RbFeCl₃ [P6₃/mmc], (0001) biaxial strain, ε = +2%; HSEsol; largest atomic spin magnetic moment 3.638 μ_B; vs measured: unstrained RbFeCl3 (P63/mmc): ordered moment = 2 μB (for Fe, 1.6 K, neutron powder diffraction)
Ba₃Cr₂O₆ [I4/mmm]; r²SCAN; largest atomic spin magnetic moment 2.830 μ_B
CsVMo₂O₈ [P3̄m1]; PBEsol; largest atomic spin magnetic moment 1.517 μ_B
VS2 [Pa-3], +2% biaxial strain in the (001) plane, other dimensions held; revPBE; largest atomic spin magnetic moment 1.640 μ_B